Computed values

- Ti2TaW3N6 (Pmm2, No. 25), neutral point defect V_N (next to 2 Ti and 4 W), 24-atom supercell, referenced to the pure elements: SCAN+rVV10 (remark: doubtful: it includes the strain energy of another functional's geometry) formation enthalpy 3.54 eV
- Nb3Ru4Al (P4/mmm, No. 123): vdW-DF3-opt2 DOS near E_F (about ±0.4 eV) 0.732 states/eV per atom
- LaAg3Al (I4mm), (100) surface, 6.4 Å film: PET-OMAD-S (machine-learned potential) surface energy 0.99 J/m2
- Sr2Au3Ga4Bi (C222, No. 21), point defect Pd_Au (5-fold site), sublattice concentration 1/9: DFT-r2SCAN DOS near E_F (about ±0.4 eV) 0.373 states/eV per atom
- ordered HfS0.2Se1.6Te0.2 (Cm, No. 8), 2D slab, 2 monolayers: r2SCAN+D3(BJ) valence band maximum below the vacuum level 5.74 eV
- MgIr8(110) surface (I4/mmm, No. 139), 11.5 Å slab: HSEsol DOS near E_F (about ±0.2 eV) 0.773 states/eV per atom
- Sc5Ru4In(101) surface (P4/mmm, No. 123), 6.3 Å slab: MACE-MPA-0 (machine-learned potential) surface energy 1.84 J/m2
- MgBi2O6 (P42/mnm, No. 136), point defect Li_Bi, sublattice concentration 1/8: PBE0-1/3 (remark: doubtful) calculated widest band gap in the vicinity of the Fermi level 2.202 eV, calculated electronic gap between occupied and empty levels 2.202 eV; vs experimental value: MgBi2O6 (P42/mnm): optical gap = 1.8 eV (at an unstated temperature, on a degenerate n-type polycrystal)